First-principles data

* BaFeNiP2 (F222): HSE06 (remark: doubtful: the cell isn't fully relaxed) calculated band gap E_g 0.00 eV
* AuCuIn2Bi4 (P3m1): r²SCAN ΔE_f 0.05 eV per atom
* NbSn2S6 (C2/m): HSE06+D3(BJ) ΔE_f -0.75 eV per atom
* scheelite LuNbO4, (001)-plane biaxial strain: +2.4%: r²SCAN direction-averaged in-plane stress σ_ip (positive for tension) 7.906 GPa
* TaAlW2Mo2 (I4/mmm): HSE06 calculated band gap E_g 0.00 eV
* Ti2Ag5 (I4/mmm): EAM (force field) average volume per atom 17.4 Å^3/atom
* Ni2SiGe (Fm-3m), at 4 GPa: LDA DOS within ~0.2 eV of E_F 0.362 states/eV per atom, mean Fermi velocity ⟨v_F⟩ 6.672 10⁵ m/s
* MgAl2O4 (Cmce): HSE06 theoretical density 3.288 g/cc, avg. NN distance r_NN 1.809 Å, unit cell dimension a 5.552 Å, unit cell dimension b 10.54 Å, unit-cell parameter c 4.913 Å, mean bond length between the Al site and its 4 nearest neighbours 1.778 Å; vs observed: MgAl2O4 (Fd-3m): density 3.6 g/cm³
* Sc2Zn (I4/mmm): MACE-MPA-0 (machine-learned potential) lowest ω_opt(Γ) (< 0 if imaginary) 141.1 cm-1
* PdSn4 (Ccce): LDA (remark: doubtful: it includes the strain energy of another functional's geometry) ΔE_f -0.26 eV per atom; vs observed: formation enthalpy -135 kJ/mol
* YPd2Al (P63/mmc), (0001)-plane biaxial strain: -1%: GGA-PBEsol average volume per atom 18.1 Å^3/atom
* C18H10Cl2Sb2O4 (P21/c): rVV10 ΔE_f -0.18 eV per atom
* Fe2PbSi (P4/mmm): GGA-PBEsol net spin moment 0.84 μ_B/atom
* PbGe3Te4 (R3m): r²SCAN threshold energy for strong absorption (10 per micrometer) 1.167 eV, reflectivity at 589 nm 53.90 %, index of refraction n for 589 nm light 5.076, imaginary refractive index (589 nm) 2.670, index of refraction n for 193 nm light 0.811, imaginary refractive index (193 nm) 1.900
* Sc2InGa2N5 (P-1), 56% unlike-species pairs, P-1 ordering: PET-OMAD-S (machine-learned potential) average volume per atom 10.8 Å^3/atom
* MgNa2SnSe4 (I-4): HSE06 (remark: doubtful: it relaxed to a cell whose proportions differ from the given one's by over 8%) stiffness matrix element C13 24.12 GPa, stiffness matrix element C33 22.29 GPa, stiffness matrix element C44 14.57 GPa, Poisson's ratio (Voigt–Reuss–Hill average) 0.353, polycrystalline longitudinal sound velocity 3.215 km s⁻¹, polycrystalline transverse sound velocity 1.531 km s⁻¹